DFT results

DFT (r2SCAN) gives Y2C3N6 [C2/m] a lattice constant a of 14.29 Å, a lattice constant b of 3.775 Å, a lattice constant c of 5.225 Å, a density of 3.529 g/cm³, a mean distance to the nearest neighbour of 1.426 Å and a β of the conventional cell of 95.91 °.
DFT (r2SCAN) gives TiTaNbRu3 [P4mm] a lattice constant a of 3.067 Å, a lattice constant c of 9.793 Å, a density of 11.27 g/cm³, a mean distance to the nearest neighbour of 2.668 Å and a shortest distance between two atoms of 2.599 Å.
DFT (r2SCAN) gives Mn substituting for Cr in VCr4Al [F-43m] (1 in 16) a lattice constant a of 6.666 Å, a mean distance from the doped site to its 6 nearest neighbours of 2.352 Å and a change in volume per atom of -0.413 %.
DFT (r2SCAN) gives Zr2ZnN [P63/mmc] a lattice constant a of 3.280 Å and a lattice constant c of 13.99 Å.
hybrid DFT (HSE06) predicts that SrNb2O6 [P21/c] has a lattice constant a of 7.731 Å, a lattice constant b of 5.597 Å, a lattice constant c of 10.99 Å and a β of the conventional cell of 90.34 °. Measurements on it find a = 7.729, b = 5.599, c = 11.006 Å (powder XRD refinement, on the paper's own axes).
DFT (r2SCAN) predicts that B_In (site 3 of 3) in In3GaAl4As8 [Cm] (sublattice concentration 1/6) has a lattice constant a of 26.64 Å, a lattice constant b of 4.071 Å, a lattice constant c of 7.052 Å, a mean distance from the doped site to its 4 nearest neighbours of 2.200 Å and a change in volume per atom of -4.026 %.
DFT (r2SCAN) predicts that Au substituting for Ni in NiO [Fm-3m] (3.7% Au) (remark: not the ground state) has a lattice constant a of 4.210 Å, a mean distance from the doped site to its 6 nearest neighbours of 2.299 Å and a change in volume per atom of 1.537 %.
DFT (r2SCAN) gives Mg3AuZn2 [P4/mmm] a lattice constant a of 3.302 Å, a lattice constant c of 9.542 Å, a density of 6.396 g/cm³, a mean distance to the nearest neighbour of 2.815 Å and a shortest distance between two atoms of 2.807 Å.
DFT (r2SCAN) predicts that Sr2Ir4AlGe3 [P-4m2] has a lattice constant a of 4.227 Å and a lattice constant c of 10.48 Å.
r²SCAN+rVV10 predicts that Mo_Zr in Hf2ZrS2Se4 [P3m1] (sublattice concentration 1/4) has a lattice constant a of 3.690 Å, a lattice constant c of 18.28 Å, a mean distance from the doped site to its 6 nearest neighbours of 2.536 Å and a change in volume per atom of -1.925 %.
DFT (r2SCAN) gives Nb3Ru7Ir2 [P-4m2] a lattice constant a of 3.874 Å and a lattice constant c of 11.65 Å.
hybrid DFT (HSE06) predicts that SrH4O2I2 [C2/m] has a lattice constant a of 10.80 Å, a lattice constant b of 9.921 Å and a lattice constant c of 4.837 Å.
DFT (r2SCAN) gives Mo_Hf (12-fold site) in Hf5Te4 [I4/m] (Mo doping level: 6.67%) a lattice constant a of 10.61 Å, a lattice constant c of 3.830 Å, a mean distance from the doped site to its 12 nearest neighbours of 3.041 Å and a change in volume per atom of -1.110 %.
hybrid DFT (HSE06) gives Se_Te in CsAlTe2 [C2/c] (sublattice concentration 1/24) a lattice constant a of 8.442 Å, a lattice constant b of 13.43 Å, a lattice constant c of 6.554 Å, a mean distance from the doped site to its 2 nearest neighbours of 2.396 Å and a change in volume per atom of -0.599 %.
r²SCAN+D3(BJ) predicts that Sn_S in 2H-tantalum disulfide [P63/mmc] (sublattice concentration 1/16) has a lattice constant a of 3.303 Å, a lattice constant c of 11.96 Å, a mean distance from the doped site to its 3 nearest neighbours of 2.661 Å and a change in volume per atom of -2.189 %.
DFT (r2SCAN) gives Li_Pd in Nb2Pd [P4/nmm] (sublattice concentration 1/8) a lattice constant a of 3.294 Å, a lattice constant c of 9.360 Å, a mean distance from the doped site to its 14 nearest neighbours of 2.939 Å and a change in volume per atom of -0.423 %.
DFT (r2SCAN) gives Sr3NbTi2O9 [P-3m1] a lattice constant a of 5.587 Å and a lattice constant c of 6.851 Å.
DFT (r2SCAN) gives Ta_Mo (8-fold site) in V4Mo3Co [P4/mmm] (sublattice concentration 1/12) a lattice constant a of 3.040 Å, a lattice constant c of 11.99 Å, a mean distance from the doped site to its 8 nearest neighbours of 2.685 Å and a change in volume per atom of 0.561 %.
DFT (r2SCAN) predicts that TaNb2VN4 [P3m1] has a lattice constant a of 2.905 Å and a lattice constant c of 11.27 Å.
DFT (r2SCAN) predicts that CsV2S2O [P4/mmm] has a lattice constant a of 3.967 Å and a lattice constant c of 7.581 Å. In the lab, it shows a = 3.946, c = 7.479 Å (X-ray diffraction).
DFT (r2SCAN) predicts that Cd_Ga in Ba2Pt5Ga4 [Fmmm] (sublattice concentration 1/12) has a lattice constant a of 5.800 Å, a lattice constant b of 10.27 Å, a lattice constant c of 15.39 Å, a mean distance from the doped site to its 5 nearest neighbours of 2.735 Å and a change in volume per atom of 0.883 %.
DFT (r2SCAN) gives Bi_Sb in Y8Sb3PTe4 [R-3m] (sublattice concentration 1/6) a lattice constant a of 8.665 Å, a lattice constant c of 21.37 Å, a mean distance from the doped site to its 6 nearest neighbours of 3.070 Å and a change in volume per atom of 0.381 %.
DFT (r2SCAN) gives Ga6N2P3As [P3m1] a lattice constant a of 3.674 Å and a lattice constant c of 18.01 Å.
DFT (PBEsol) gives P_Ge (site 5 of 5) in Sn6CGe5 [P1] (sublattice concentration 1/10) a lattice constant a of 4.182 Å, a lattice constant b of 7.293 Å, a lattice constant c of 11.17 Å, a mean distance from the doped site to its 4 nearest neighbours of 2.591 Å and a change in volume per atom of -0.167 %.